DFT results

With GFN1-xTB (tight binding), we obtain for hcp titanium an incompressibility of 153 GPa. In experiments on Ti (P63/mmc), the bulk modulus is 105.1 GPa (α (hcp)). With PBEsol, we obtain for rock salt tantalum carbide in Fm-3m an incompressibility of 347 GPa. In the lab, it shows a bulk modulus of 283 GPa (rock salt, single crystal, from measured single-crystal elastic constants). Calculations on bct tin in I4/mmm with LDA yield an average DOS within approximately ±0.2 eV of the Fermi level of 0.515 states/eV per atom, a mean carrier speed at the Fermi energy of 15.63 10⁵ m/s, a polycrystalline shear modulus in the Voigt-Reuss-Hill approximation of 8.07 GPa, a polycrystalline Young's modulus (Hill) of 23.09 GPa, an elastic stiffness coefficient c11 of 69.24 GPa and an elastic stiffness coefficient c12 of 57.34 GPa. In experiments on Sn (I41/amd), the Young's modulus is 55 GPa (298 K). In experiments on Sn (tetragonal, I41/amd), the shear modulus is 18 GPa (298 K). With LDA, we obtain for Si2O3 in Cmcm a V/N of 10.0 A^3/atom. Calculations on rock salt titanium carbide (at 2 GPa) with PBE yield an average DOS within approximately ±0.2 eV of the Fermi level of 0.149 states/eV per atom. Calculations on LaYSc2O6 in R32 (at 8 GPa) with PBE yield a reciprocal of the direction-averaged inverse hole effective mass of 0.810 m0. Calculations on Si4C3Ge in P63mc (uniaxially strained by -4.5% along [0001]) with PET-OMat-S (machine-learned potential) yield a V/N of 12.4 A^3/atom. With LDA, we obtain for Cd3In2GeO8 in Cm a V/N of 13.1 A^3/atom. With PBEsol, we obtain for marcasite-type osmium diphosphide (uniaxially strained by +1.6% along [010]) (remark: doubtful) a static dielectric constant ε0 of 30.1. Calculations on Mg2ScTaO6 in Pmm2 with PBE yield a lowest optical phonon frequency at Γ (imaginary shown as negative) of -189.1 cm⁻¹, a mean clamped-ion dielectric constant of 3.689 and a long-wavelength index of refraction (isotropic average) of 1.921. With vdW-DF-cx, we obtain for TiFeCoNi in Pmm2 a magnetic moment of 0.82 μB per atom. Calculations on ThHg2 in P63/mmc (-2.4% biaxial strain in the (10-10) plane) with PBEsol yield a V/N of 24.4 A^3/atom. Experimentally, unstrained ThHg2 (P63/mmc) has a volume of 24.96 Å³/atom (diffraction). With PET-OMAD-S (machine-learned potential), we obtain for ordered PbSn0.5Ge0.5 in P-4m2 (uniaxially strained by -2% along [110]) an E_strain of 1.035 meV atom⁻¹ and an applied uniaxial stress (σ > 0 for tension) of -0.486 GPa. With revPBE, we obtain for SiC (silicon carbide) in P-6m2 an average DOS within approximately ±0.2 eV of the Fermi level of 0.285 states/eV per atom and a mean carrier speed at the Fermi energy of 10.84 10⁵ m/s. Calculations on Pb2ZrSnO6 in P4mm (-2.25% (100) biaxial strain) with PBE0@PBE yield a calculated electronic band gap of 4.24 eV. With r²SCAN, we obtain for WTi3Si3Ge in Pm a V/N of 15.0 A^3/atom. Calculations on CdSiN2 in R3m with PBE+D3(BJ) yield a polycrystalline shear modulus in the Voigt-Reuss-Hill approximation of 60.57 GPa, a polycrystalline Young's modulus (Hill) of 159.7 GPa, an elastic stiffness coefficient c11 of 217.0 GPa, an elastic stiffness coefficient c12 of 94.16 GPa, an elastic stiffness coefficient c13 of 90.45 GPa and an elastic stiffness coefficient c33 of 362.7 GPa. With PBE, we obtain for ordered Cd0.5Hg0.5S in Pmm2 (-3% (100) biaxial strain) a V/N of 25.7 A^3/atom. With MEAM (force field), we obtain for rock-salt NbC in Fm-3m (-4.5% biaxial strain in the (111) plane) a V/N of 11.2 A^3/atom. Measurements on unstrained NbC (Fm-3m) find a volume of 11.16 Å³/atom (diffraction). Calculations on HfZr2N3 in I4/mmm (+2% (100) biaxial strain) with optB86b-vdW (remark: doubtful: the k-mesh, or the interpolation on it, may be too coarse) yield an average DOS within approximately ±0.2 eV of the Fermi level of 0.314 states/eV per atom. With optB88-vdW, we obtain for B2 cobalt aluminide a VRH Poisson's ratio of 0.253, a polycrystalline longitudinal elastic wave velocity vl of 7.202 km/s, a transverse sound velocity vt of the polycrystalline aggregate of 4.140 km/s and a ΘD (elastic) of 602.4 K. Experimentally, CoAl (Pm-3m) has a Debye temperature of 630 K (calorimetric, adiabatic low-temperature calorimetry). With MACE-MPA-0 (machine-learned potential), we obtain for TaCoTi in P3m1 a V/N of 14.7 A^3/atom. With PBEsol, we obtain for brownmillerite barium indate a V/N of 16.8 A^3/atom. In experiments on it, the volume is 16.97 Å³/atom (diffraction). Calculations on InGaAl6N8 in Pm (+2.4% uniaxial strain along [010], other dimensions held) with PBEsol yield a calculated minimum direct band gap of 2.456 eV. With PBEsol, we obtain for Ag5CuSn2 in Pmm2 (-4.5% [100] uniaxial strain, lateral dimensions fixed) a calculated electronic band gap of 0.00 eV. With HSE06, we obtain for zinc blende aluminum phosphide in F-43m a calculated electronic band gap of 2.37 eV. Experiment gives AlP (F-43m) a band gap of 2.45 eV (zincblende, 298 K, indirect). Calculations on ZrHfGeN in R3m (uniaxially strained by +3% along [0001]) with LDA yield an average DOS within approximately ±0.2 eV of the Fermi level of 0.378 states/eV per atom and a mean carrier speed at the Fermi energy of 6.606 10⁵ m/s. Calculations on Ta2W2Mo3 in C2/m (-0.8% (001) biaxial strain) with r²SCAN yield a cell length a of 18.17 Å, a lattice constant b of 4.481 Å, a cell length c of 2.806 Å, a ρ of 14.87 g/cm³, an average nearest-neighbour interatomic distance of 2.732 Å and a shortest Ta–neighbor distance in the first coordination shell of 2.730 Å. Calculations on Ag2CuPb in P-6m2 (at 4 GPa) with r²SCAN yield an average DOS within approximately ±0.2 eV of the Fermi level of 0.322 states/eV per atom. With PBEsol, we obtain for Ga5AlN6 in P3m1 (-1.5% biaxial strain in the (0001) plane) a V/N of 11.0 A^3/atom. With HSE06, we obtain for ordered In0.5Al0.5N in P3m1 (P3m1 ordering, 12% unlike pairs) a calculated electronic band gap of 0.87 eV. When In0.5Al0.5N (alloy, wurtzite, P63mc) is measured, the optical gap is 2.56 eV (film, sputtered on sapphire, degenerate n-type 10^20-10^21 cm-3, Burstein-Moss shifted). Calculations on Cu2BiSbS4 in P21/m with PET-OMat-S+D3(BJ) (machine-learned potential) (remark: without LO-TO splitting) yield a highest-frequency Γ mode without LO–TO splitting of 347 cm⁻¹.